smithsonite (CO<sub>3</sub>Zn) by PET-OMat (a learned potential that was trained on PBE), at its own relaxed structure and not DFT's -> cell volume per atom 9.8 Å³ per atom; vs experiment: volume = 9.39 Å³/atom (diffraction)
O<sub>4</sub>Os (space group C2/c, #15) by vdW-DF2 -> cell volume per atom 16.9 Å³ per atom; vs experiment: O4Os (C2): volume = 16.43 Å³/atom (diffraction)
spinel MnCr2S4 (space group Fd-3m) by LDA -> cell volume per atom 16.2 Å³ per atom; vs experiment: volume = 18.45 Å³/atom (diffraction)
Ca12Al14O33 (space group I-4) by r2SCAN0 -> cell volume per atom 14.3 Å³ per atom
CrSi (space group P213) by r2SCAN+D4 -> cell volume per atom 12.2 Å³ per atom; vs experiment: volume = 12.33 Å³/atom (diffraction)
Pb2Nb2O3(SeO3)4 (space group C2/c) by r2SCANh -> cell volume per atom 15.6 Å³ per atom; vs experiment: volume = 15.45 Å³/atom (293 K, diffraction)
YNi2B2C (space group I4/mmm) by BLYP -> cell volume per atom 11.3 Å³ per atom
KLuO<sub>8</sub>W<sub>2</sub> (space group C2/c, #15) by B3LYP -> cell volume per atom 13.4 Å³ per atom; vs experiment: volume = 12.85 Å³/atom (293 K, diffraction)
In<sub>4</sub>Se<sub>3</sub> (space group Pnnm, #58) by rVV10 -> cell volume per atom 29.5 Å³ per atom
VCl3 (space group R-3) by PBE+D3 -> cell volume per atom 22.0 Å³ per atom; vs experiment: volume = 22.62 Å³/atom (diffraction)
Fe3Al2Si4 (space group Cmcm) by AM05 -> cell volume per atom 12.1 Å³ per atom; vs experiment: volume = 12.81 Å³/atom (293 K, diffraction)
B<sub>3</sub>CsGeO<sub>7</sub> (space group Pna2<sub>1</sub>, #33) by PBE -> cell volume per atom 14.7 Å³ per atom; vs experiment: volume = 13.69 Å³/atom (293 K, diffraction)
GeLi<sub>2</sub>Zn (space group F-43m, #216) by AM05 -> cell volume per atom 14.0 Å³ per atom; vs experiment: volume = 14.28 Å³/atom (diffraction)
δ-MoN (space group P63mc) by PBE+U -> cell volume per atom 11.3 Å³ per atom; vs experiment: volume = 10.01 Å³/atom (diffraction)
D024 HfPd<sub>3</sub> by B3LYP -> cell volume per atom 16.5 Å³ per atom; vs experiment: volume = 15.57 Å³/atom (diffraction)
gamma-InSe by PET-OMATPES (a learned potential that was trained on r2SCAN), at its own relaxed structure and not DFT's -> cell volume per atom 31.0 Å³ per atom
L12 LuPt<sub>3</sub> (space group Pm-3m, #221) by OFR2 -> cell volume per atom 16.4 Å³ per atom; vs experiment: volume = 16.33 Å³/atom (diffraction)
NbRh3 (space group Pm-3m) by LDA -> cell volume per atom 13.9 Å³ per atom; vs experiment: volume = 14.43 Å³/atom (diffraction)
A15 IrTi<sub>3</sub> (space group Pm-3n, #223) by optB86b-vdW -> cell volume per atom 15.4 Å³ per atom; vs experiment: volume = 15.71 Å³/atom (diffraction)
α-FeLiO<sub>4</sub>P by RPBE -> cell volume per atom 11.1 Å³ per atom; vs experiment: volume = 10.40 Å³/atom (293 K, diffraction)
K4Nb2S11 (space group Pca21) by PBE -> cell volume per atom 27.7 Å³ per atom; vs experiment: volume = 25.87 Å³/atom (293 K, diffraction)
AlCu<sub>2</sub>Mn Heusler alloy (space group Fm-3m, #225) by BLYP -> cell volume per atom 13.6 Å³ per atom; vs experiment: volume = 13.17 Å³/atom (diffraction)
Ag<sub>2</sub>O<sub>2</sub>Pd (space group Immm, #71) by r2SCAN+D4 -> cell volume per atom 13.4 Å³ per atom; vs experiment: volume = 13.56 Å³/atom (diffraction)
Si<sub>2</sub>Th<sub>3</sub> (space group P4/mbm, #127) by rVV10 -> cell volume per atom 26.4 Å³ per atom; vs experiment: volume = 25.50 Å³/atom (diffraction)
gamma-CuBr (space group F-43m) by revPBE+D3 -> cell volume per atom 22.0 Å³ per atom; vs experiment: volume = 23.09 Å³/atom (diffraction)
NaO<sub>4</sub>V<sub>2</sub> (space group C2/c, #15) by PBE+U -> cell volume per atom 12.4 Å³ per atom; vs experiment: volume = 11.58 Å³/atom (293 K, diffraction)
Ba<sub>2</sub>O<sub>11</sub>Te<sub>2</sub>V<sub>2</sub> (space group P2<sub>1</sub>/m, #11) by PBE0 -> cell volume per atom 16.6 Å³ per atom; vs experiment: volume = 16.18 Å³/atom (293 K, diffraction)
berthierite (FeS<sub>4</sub>Sb<sub>2</sub>) (space group Pnma, #62) by rev-vdW-DF2 -> cell volume per atom 19.7 Å³ per atom; vs experiment: volume = 21.65 Å³/atom (diffraction)
rhombohedral AgO<sub>3</sub>Ta (space group R3c, #161) by revTPSS -> cell volume per atom 12.1 Å³ per atom; vs experiment: volume = 12.10 Å³/atom (diffraction)
N<sub>4</sub>Th<sub>3</sub> (space group R-3m, #166) by optB88-vdW -> cell volume per atom 17.1 Å³ per atom; vs experiment: volume = 16.96 Å³/atom (diffraction)
Pt2Si (space group I4/mmm) by BLYP -> cell volume per atom 16.6 Å³ per atom; vs experiment: volume = 15.49 Å³/atom (diffraction)
rutile MgF2 (space group P42/mnm) by r2SCAN -> cell volume per atom 10.9 Å³ per atom; vs experiment: volume = 10.87 Å³/atom (diffraction)